DFT results

hybrid DFT (HSE06) predicts that V_Al^{0} in NiAs-type AlP (72 atoms per supercell) has a density of states within about 0.4 eV of the Fermi energy of 0.207 states/eV per atom.
DFT (PBEsol) predicts that Si_O in cubic antiperovskite Ca3GeO (Pm-3m) (1 out of 8) (remark: doubtful: the moment doesn't fit the electron count, so bands are partly filled on this k-mesh) has a total spin moment per cell of 0.994 μB and a largest local spin magnetic moment μ_spin of 0.225 μB.
hybrid DFT (HSE06) predicts that Ir_Ga in Ga2Te5 (I4/m) (1 out of 8) has a calculated maximum gap around the Fermi energy of 1.107 eV and a calculated gap between the highest occupied and lowest unoccupied levels of 1.107 eV. Measurements on Ga2Te5 (I4/m) find a smallest direct gap of 1.36 eV (film, optical absorption corrected for scattering).
DFT (PBEsol) predicts that Pt_Li in NaLi2AsO4 (Pmn2_1) (12.5% Pt doping) has a total spin moment per cell of 1 μB and a largest local spin magnetic moment μ_spin of 0.448 μB.
RS-DDH gives P_S^{0} in CaPS3 (R-3) (40 atoms per supercell) (remark: doubtful) a calculated maximum gap around the Fermi energy of 1.954 eV.
hybrid DFT (HSE06) predicts that the (11-20) surface of Y2CN2O2 (P-3m1) (9.2 Å film) has a calculated direct gap Eg,dir of 4.047 eV.
BLYP gives In_Si in CdSnSiO5 (C2/c) (1 out of 4) a total spin moment per cell of 1 μB and a largest local spin magnetic moment μ_spin of 0.237 μB.
rVV10 gives GeSiS3 (P2_1/c) (remark: without LO-TO splitting) a top zone-centre optical mode of 564 cm-1.